With r2SCAN0, we obtain for Na2SrSe2 (space group P-3m1) a theoretical min. direct gap of 4.339 eV.
Calculations on CsScCuF6 (space group P312) with SevenNet-0 (machine-learned potential) yield a formation enthalpy of -2.9 eV per atom.
Calculations on HfV8Mo2W (space group P3m1) (at 5 GPa) with DFT-r2SCAN yield a cell volume per atom of 14 Å³/atom.
With MACE-MPA-0 (machine-learned potential), we obtain for Hf4CrAlN2 (space group P-6m2) a C44 of 57.30 GPa, a Voigt-Reuss-Hill Poisson ratio ν_VRH of 0.269, a polycrystalline longitudinal elastic wave velocity vl of 4.459 km/s, an aggregate shear-wave velocity VS of 2.507 km/s and a Debye temperature ΘD from the average sound velocity of 334.4 K.
Calculations on Rb2CoF6 (space group Fm-3m) (-2.4% uniaxial strain along [001]) with DFT-r2SCAN yield a maximum local spin moment of 3.466 μ_B, an E(ε) − E(0) of 0.634 meV/atom and an applied uniaxial stress (σ > 0 for tension) of -0.497 GPa.
With r2SCAN+rVV10, we obtain for TiPtSe2Te2 (space group P-3m1) a calculated density of 7.485 g/cc, an average nearest-neighbour interatomic distance of 2.642 Å, a lattice parameter a of 3.752 Å, a cell length c of 11.94 Å and an average Ti-site bond length (6 nearest neighbors) of 2.763 Å.
With DFT (LDA), we obtain for InSb2Se (space group P-1) (remark: doubtful: it includes the strain energy of another functional's geometry) a formation enthalpy of -0.1 eV per atom.
With DFT-PBEsol, we obtain for BeO (space group P42/mnm) (+0.5% biaxial strain in the (001) plane) a static dielectric constant ε0 of 7. In experiments on unstrained BeO (P63mc), the static permittivity is 6.8 (ceramic, at 1 MHz).
Calculations on HgCu8 (space group I4/mmm) with MS-B86bl yield a density of states N(E) averaged over approximately EF ± 0.2 eV of 0.302 states/eV per atom.
Calculations on TiVSnS6 (space group R3) with BEEF-vdW yield a density of states N(E) averaged over approximately EF ± 0.2 eV of 0.308 states/eV per atom.
Calculations on MoCr2InB4 (space group Pmmm) with PET-OMat-S (machine-learned potential) yield a cell volume per atom of 10 Å³/atom.
With PBEsol+DMFT, we obtain for FeCo4Ga3 (space group R-3m) (-1% (0001) biaxial strain) a maximum PM-phase persistent d-shell moment of 2.539 μ_B and a max. instantaneous d moment of 2.750 μ_B.
Calculations on CrGaF6 (space group P-3) with MN15 (remark: doubtful: it includes the strain energy of another functional's geometry) yield an energy relative to the ordered R-3 structure of -0.370 meV/atom.
With optB88-vdW, we obtain for chalcopyrite CuGaTe2 (space group I-42d) (-1.5% uniaxial strain along [100]) a theoretical min. direct gap of 0.380 eV. In the lab, unstrained CuGaTe2 (chalcopyrite, I-42d) shows a band gap of 1.23 eV.
Calculations on CrVAl (space group I4mm) with RPA@PBEsol (remark: doubtful: it includes the strain energy of another functional's geometry) yield a formation enthalpy of -0.2 eV per atom.
Calculations on Au3AsS4 (space group I-42m) with DFT-PBEsol yield a theoretical band gap Eg of 0.0 eV.
With r2SCAN+D4, we obtain for C5H10N2Te2 (space group C2/c) (at 2 GPa) (remark: doubtful: the cell isn't fully relaxed) a me* of 1.44 m0.
Calculations on BaCaHgP2 (space group Cmc2_1) with DFT-r2SCAN yield a lattice parameter a of 4.332 Å, a cell length b of 17.44 Å, a cell length c of 7.023 Å, a calculated density of 5.507 g/cc and an average nearest-neighbour interatomic distance of 2.813 Å.
Calculations on CaMn2P2 (space group I4/mmm) (magnetic moments reversed on every other (110) plane) with SOGGA11 yield a net spin moment of 0.0 μ_B/atom.
With DFT-HSE06, we obtain for PbBi2ZrO6 (space group R3) a formation enthalpy of -1.8 eV per atom.
Calculations on Fe3RhSi4 (space group R3) with DFT-r2SCAN yield a density of states N(E) averaged over approximately EF ± 0.2 eV of 0.453 states/eV per atom, a DOS spin polarization near EF of -70.47 % and a maximum local spin moment of 1.288 μ_B.
Calculations on Hf2Nb3Te4 (space group Cm) (under +2.4% shear between [001] and [010]) with HISS yield a density of states N(E) averaged over approximately EF ± 0.2 eV of 0.297 states/eV per atom.
Calculations on SrPb2SnTe3S (space group Pm) (uniaxial ε_[100] = +2%, ε⊥ = 0) with B3LYP yield a theoretical min. direct gap of 1.815 eV.
Calculations on V4ZnC2As (space group P-6m2) (-1.5% strain applied along the [11-20] axis) with DFT-HSE06 yield a cell volume per atom of 12 Å³/atom.
Calculations on Hf2S3 (space group C2/m) with DFT-r2SCAN yield a Debye temperature ΘD from the average sound velocity of 328.2 K.
With DFT-r2SCAN, we obtain for orthorhombic BaSiO3 (at 6 GPa) a hole effective mass mh* harmonically averaged over directions of 4.010 m0.
With PBEsol+DMFT, we obtain for Cd2WVN4 (space group P-6m2) a maximum PM-phase persistent d-shell moment of 0.559 μ_B, a max. instantaneous d moment of 1.701 μ_B and a quasiparticle mass enhancement factor m*/mb of 1.718.
Calculations on C6H2Cl2O4 (space group P2_1/c) (-2% (001) biaxial strain) with HSE06+D3 yield a d_max from C to its first coordination shell of 1.502 Å and a strain perpendicular to the (001) plane of 2.672 %.
With DFT-HSE06, we obtain for Mg2PbZnS4 (space group Pm) a formation enthalpy of -1.0 eV per atom.
Calculations on Bi2Si3O9 (space group P6_3/m) ((10-10) plane strained biaxially by +1.5%, remaining dimensions unchanged) with DFT-r2SCAN yield a me* of 0.82 m0.
With DFT (LDA), we obtain for KGa6 (space group Pm-3m) a formation enthalpy of 0.1 eV per atom.
Calculations on Li (space group Im-3m) with DFT (LDA) yield a cell volume per atom of 19 Å³/atom. In the lab, it shows a volume of 21.61 Å³/atom (293 K, diffraction).